Simulation summary

Crystal & Space group & Case & Theory & Volume [Å³/atom] & experiment \\
\hline
NaAlTe$_3$ & P2$_1$/c & - & r2SCAN+rVV10 & 34.0 & - \\
Y$_2$IrO$_6$ & P2$_1$2$_1$2$_1$ & - & r2SCAN meta-GGA & 13.1 & - \\
TiAuAl & P6$_3$/mmc & - & r2SCAN meta-GGA & 16.4 & - \\
KCuTiTe$_3$ & Cmcm & - & r2SCAN+rVV10 & 27.3 & - \\
Na$_3$Au$_2$Bi$_3$ & Cmcm & - & r2SCAN meta-GGA & 27.4 & - \\
LaBi$_3$Ni$_4$O$_{12}$ & P1 & - & r2SCAN+U+rVV10 & 11.7 & - \\
Na$_{24}$Er$_7$BiBr$_{48}$ & P$\bar{1}$ & - & r2SCAN+rVV10 & 28.4 & - \\
Cu2ZnSiTeS3 & Cm & - & r2SCAN+rVV10 & 19.6 & - \\
Zr$_5$Ga$_3$C & P6$_3$/mcm & - & r2SCAN meta-GGA & 18.3 & - \\
ScInTe$_3$ & P3m1 & - & r2SCAN+rVV10 & 33.3 & - \\
YNi5Al7 & Imm2 & - & r2SCAN meta-GGA & 13.8 & - \\
Rb$_2$AgVSe$_4$ & Fddd & - & r2SCAN+rVV10 & 30.1 & volume 30.71 Å³/atom (diffraction) \\
Sr$_{24}$Nb$_{15}$O$_{60}$(PO$_4$) & R3m & - & r2SCAN meta-GGA & 15.5 & - \\
CrCoSi & Pnma & - & r2SCAN meta-GGA & 12.0 & - \\
Co$_2$PS$_3$ & P2$_1$ & - & r2SCAN meta-GGA & 13.6 & - \\
Y$_8$MgNi$_3$F$_{32}$ & C2/m & - & r2SCAN+U & 13.0 & - \\
La$_{36}$W$_5$SbO$_{72}$ & P$\bar{1}$ & - & r2SCAN meta-GGA & 16.1 & - \\
Ba$_3$In$_2$Sb$_4$ & Pnnm & - & r2SCAN+rVV10 & 37.7 & - \\
Zr2Co17 & R-3m & - & r2SCAN meta-GGA & 12.1 & - \\
ordered Hf$_{1.5}$Zr$_{0.5}$B & R$\bar{3}$m & no spin & r2SCAN meta-GGA & 18.0 & - \\
Na$_2$SnTeO$_6$ & P2$_1$/c & - & HSE06 hybrid DFT & 11.4 & volume 11.35 Å³/atom (diffraction) \\
IrV3O9 & C2/c & - & r2SCAN+U & 15.4 & - \\
InMo$_3$Se$_3$ & P6$_3$/m & - & r2SCANh & 22.8 & - \\
Ba$_3$Zn$_2$Sb$_4$ & C2/m & - & r2SCAN meta-GGA & 33.8 & - \\
Y15CrAu16 & Fm-3m & - & DFT (PBEsol) & 22.0 & - \\
Tl2CdBr2Cl2 & Ama2 & - & r2SCAN+rVV10 & 31.2 & - \\
Ca35PdN12Te18 & P1 & - & r2SCAN meta-GGA & 24.7 & - \\
Cu$_{15}$AuP$_{16}$N$_{32}$ & I$\bar{4}$ & - & r2SCAN meta-GGA & 9.7 & - \\
ThCr2Si2-type BaRu$_2$As$_2$ & I4/mmm & no spin & r2SCAN+rVV10 & 21.1 & - \\
ScCu3 & I4/mmm & - & r2SCAN meta-GGA & 13.9 & - \\
Nd$_3$BiTe$_2$ & Cmmm & - & r2SCAN+rVV10 & 32.4 & - \\
Nb$_4$GaSnC$_2$ & P$\bar{6}$m2 & - & r2SCAN meta-GGA & 15.2 & - \\